First-principles data

Crystal, Symmetry, System, Functional, Remark, Result, expt.
TmCuIn, P-62m, (11-21) surface, "learned potential, on a structure that it relaxed and DFT didn't", -, H adsorption energy from a machine-learned potential (structure relaxed with the same potential) -0.81 eV; N adsorption energy from a machine-learned potential (structure relaxed with the same potential) -1.79 eV; E_ads(H) − E_ads(N) (MLIP relaxation and energies) 0.97 eV, -
intermetallic Ho₂RuPt, "P2₁/m, monoclinic", -, DFT-r2SCAN, -, ΔEf -0.8 eV per atom, -
Tl₃ErBr₆ (thallium erbium bromide), "C2, monoclinic", -, DFT-HSE06, 4f levels left out, theoretical direct band gap 3.91 eV, -
Rh₅Sc₂B₂Te, "P4/mbm, tetragonal", -, DFT-PBEsol, -, ΔEf -0.8 eV per atom, -
ZnThPN, "R3̄m, rhombohedral", (112̄0)-oriented surface, r²SCAN+rVV10, -, ionisation energy IE at the slab's level of DFT 3.98 eV; electron affinity calculated with the slab's functional 2.66 eV, -
ThCu₂Si₂ (thorium copper silicide), "I4/mmm, tetragonal", (103)-oriented surface, DFT-r2SCAN, -, surface formation energy 1.3 J/m^2, -
intermetallic Mg₃Pd, "P6₃/mmc, hexagonal", -, DFT-PBE, -, cell volume per atom 20 Å³/atom, "Mg3Pd (P63cm): volume 19.39 Å³/atom (293 K, diffraction)"
LaTeBr, "Pmmn, orthorhombic", -, r²SCAN+D4, -, magnetization M 0.0 Bohr magnetons per atom, -